DFT results

| Formula | Space group | Case | Functional | Result | measured |
|---|---|---|---|---|---|
| AgMg | Pm-3m | - | LDA | formation enthalpy -0.27 eV per atom | formation enthalpy = -36.9 kJ/mol (at 273 K, by solution calorimetry) |
| H-lanthanum borate | No. 11 | - | PBE | cell volume per atom 13.1 Å³ per atom | volume = 12.86 Å³/atom (diffraction) |
| C54-titanium disilicide | - | at 3 GPa | r2SCAN | cell volume per atom 13.7 Å³ per atom | TiSi2 (Fddd) at ambient pressure: volume = 14.14 Å³/atom (diffraction) |
| gamma-lithium metaaluminate | - | +1.6% (001) biaxial strain, out-of-plane dimension fixed | PBEsol | harmonic mean of the directional hole effective masses 2.578 mₑ; ΔE vs. the undeformed cell 2.916 meV atom⁻¹; ⟨σ∥⟩ (tension positive) 3.179 GPa | - |